First-principles data

Lu (space group P6<sub>3</sub>/mmc), at 8 GPa; PBE; average volume per atom 25.5 Å³ per atom [experiment: Lu (P63/mmc) at ambient pressure: volume = 29.50 Å³/atom (diffraction)]
TiWN<sub>2</sub> (space group P-6m2); MACE-MPA-0 (machine-learned potential); average volume per atom 9.8 Å³ per atom
rutile RhO<sub>2</sub>, at 3 GPa; PBE; average volume per atom 10.5 Å³ per atom
NbWMo<sub>2</sub> (space group Fm-3m); LAK; average volume per atom 16.8 Å³ per atom
Li<sub>3</sub>In<sub>2</sub> (space group R-3m); PBEsol; average volume per atom 18.4 Å³ per atom [experiment: volume = 19.18 Å³/atom (diffraction)]
clausthalite (PbSe), -1.6% biaxial strain in the (001) plane; PET-MAD-S 1.6 (machine-learned potential); average volume per atom 28.8 Å³ per atom [experiment: unstrained PbSe (Fm-3m): volume = 28.71 Å³/atom (diffraction)]
wurtzite ZnS, +0.5% uniaxial strain along [0001]; PET-OMat-S (machine-learned potential); average volume per atom 20.3 Å³ per atom [experiment: unstrained ZnS (P63mc): volume = 19.81 Å³/atom (diffraction)]
fluorite-type SrCl<sub>2</sub>; PBEsol; average volume per atom 27.5 Å³ per atom [experiment: volume = 28.23 Å³/atom (diffraction)]
hcp Cd; PBE; average volume per atom 22.8 Å³ per atom [experiment: volume = 21.59 Å³/atom (diffraction)]
B2SbP (space group P-4m2); MS2; average volume per atom 14.4 Å³ per atom
cubic LiI; LDA; average volume per atom 24.4 Å³ per atom [experiment: volume = 27.00 Å³/atom (diffraction)]
L12 LaTl<sub>3</sub>; r²SCAN; average volume per atom 28.7 Å³ per atom
LiPGeO<sub>4</sub> (space group I-4); WC; average volume per atom 13.5 Å³ per atom
fcc Rh; PBE; average volume per atom 14.1 Å³ per atom [experiment: volume = 13.75 Å³/atom (diffraction)]
B1 ScP, at 4 GPa; PBEsol; average volume per atom 17.4 Å³ per atom [experiment: ScP (Fm-3m) at ambient pressure: volume = 18.74 Å³/atom (diffraction)]
GaAlN<sub>2</sub> (space group P3m1); SevenNet-0 (machine-learned potential); average volume per atom 11.2 Å³ per atom
Ga4SbAs3 (space group P-43m); LDA; average volume per atom 23.6 Å³ per atom
YCd (space group Pm-3m); r²SCAN; average volume per atom 26.1 Å³ per atom [experiment: volume = 25.72 Å³/atom (diffraction)]
rock-salt SrSe (space group Fm-3m), +0.75% uniaxial strain along [001]; PBE; average volume per atom 31.6 Å³ per atom [experiment: unstrained SrSe (Fm-3m): volume = 30.23 Å³/atom (diffraction)]
α-Ge, at 4.5 GPa; PET-OMAD-S (machine-learned potential); average volume per atom 21.5 Å³ per atom [experiment: Ge (Fd-3m) at ambient pressure: volume = 22.63 Å³/atom (diffraction)]
HfSiC<sub>2</sub> (space group P-4m2), -0.75% biaxial strain in the (001) plane; PW91; average volume per atom 13.1 Å³ per atom
Li<sub>2</sub>CN<sub>2</sub> (space group I4/mmm), at 6 GPa; PBEsol; average volume per atom 10.5 Å³ per atom [experiment: Li2CN2 (I4/mmm) at ambient pressure: volume = 11.78 Å³/atom (diffraction)]
ZrRuSb (space group F-43m); LDA; average volume per atom 20.0 Å³ per atom
W<sub>3</sub>Nb (space group Pm-3m); revPBE; average volume per atom 17.3 Å³ per atom
A15 Ta<sub>3</sub>Si; PBEsol; average volume per atom 16.3 Å³ per atom
Ag<sub>2</sub>BrCl (space group P4/mmm); optB88-vdW; average volume per atom 23.5 Å³ per atom
WC-type ZrTe, +2.4% uniaxial strain along [0001]; PET-OMAD-S (machine-learned potential); average volume per atom 23.5 Å³ per atom [experiment: unstrained ZrTe (P-6m2): volume = 23.68 Å³/atom (diffraction)]
half-Heusler LiGaSi; rVV10; average volume per atom 17.4 Å³ per atom [experiment: volume = 18.83 Å³/atom (diffraction)]
Ti<sub>2</sub>CS (space group P6<sub>3</sub>/mmc), at 2.5 GPa; PBEsol; average volume per atom 11.9 Å³ per atom [experiment: Ti2CS (P63/mmc) at ambient pressure: volume = 12.49 Å³/atom (diffraction)]
rock salt LaTe, at 4.5 GPa; PBE; average volume per atom 31.8 Å³ per atom [experiment: LaTe (Fm-3m) at ambient pressure: volume = 33.32 Å³/atom (diffraction)]
fcc Ir (space group Fm-3m), at 10 GPa; GFN1-xTB (tight binding); average volume per atom 14.6 Å³ per atom [experiment: Ir (Fm-3m) at ambient pressure: volume = 14.15 Å³/atom (diffraction)]
VFeSb (space group F-43m); PET-OMat-S+D3(BJ) (machine-learned potential); average volume per atom 15.6 Å³ per atom